Simulation summary

## Bi$_{5}$Ca$_{8}$S (No. 82), lead dopant on a bismuth site (PbBi) (site 1 of 2), substitution level 1/10
vdW-DF3-opt2 results
remark: doubtful: it includes the strain energy of another functional's geometry
substitutional energy: 1.18 eV

## Mg$_{3}$N$_{4}$SnSr (No. 8), (010) slab, 6.9 Å thick
DFT (PBEsol) results
computed E$_{g}$: 0.32 eV

## Al8PAs5Sb2 (Cm), neutral As-on-Al antisite (site 8 of 8), 48-atom cell, from the pure elements
r2SCAN+D3(BJ) results
remark: doubtful: it includes the strain energy of another functional's geometry
ΔE$_{f}$: 1.77 eV

## AlSCl (P21/m)
rVV10 results
computed largest energy gap near the Fermi level: 3.694 eV
computed E$_{LUMO}$ − E$_{HOMO}$: 3.694 eV

## CuFeO$_{3}$SSr$_{2}$ (No. 129), (100) slab, 3.8 Å thick
HSE06 hybrid DFT results
remark: doubtful: it includes the strain energy of another functional's geometry
surface formation energy: 0.77 J/m2

## Cu$_{2}$Rh$_{7}$Sr$_{3}$ (No. 12), neutral rhodium monovacancy (VRh) (7-fold site), 36-atom host supercell
HSE06 hybrid DFT results
DOS near E$_{F}$ (about ±0.4 eV): 0.586 states/eV per atom

## Cd$_{3}$HgS$_{4}$ (No. 6), indium dopant on a mercury site (InHg), substitution level 1/4
HSE06 hybrid DFT results
computed largest energy gap near the Fermi level: 1.589 eV
computed E$_{LUMO}$ − E$_{HOMO}$: 0.000 eV

## GeMn$_{3}$Nb$_{2}$ (No. 194)
PET-OMat-S (machine-learned potential) results
K$_{0}$: 146 GPa

## Hf$_{2}$S$_{5}$Se$_{3}$Sn$_{2}$ (No. 6), antimony dopant on a sulfur site (SbS) (site 2 of 5), substitution level 1/10
DFT-LDA results
remark: doubtful: it includes the strain energy of another functional's geometry
substitutional energy: 2.99 eV

## GaIn$_{3}$P$_{4}$ (No. 121)
HSE06 hybrid DFT results
computed largest energy gap near the Fermi level: 1.636 eV
computed E$_{LUMO}$ − E$_{HOMO}$: 1.636 eV
experiment: In0.75Ga0.25P (P63mc): band gap = 1.6 eV (nanostructure, 10 K, photoluminescence assigned to band-to-band emission)

## MgCrF6 (R-3)
DFT (PBEsol) results
DOS near E$_{F}$ (about ±0.4 eV): 0.503 states/eV per atom
spin polarization near the Fermi level: 100 %
largest local magnetic moment (spin contribution): 1.698 μB

## L21 NbRu2Al, substitutional bismuth impurity at the aluminum site, 1 in 8
TM results
remark: doubtful: it includes the strain energy of another functional's geometry
substitutional energy: 3.46 eV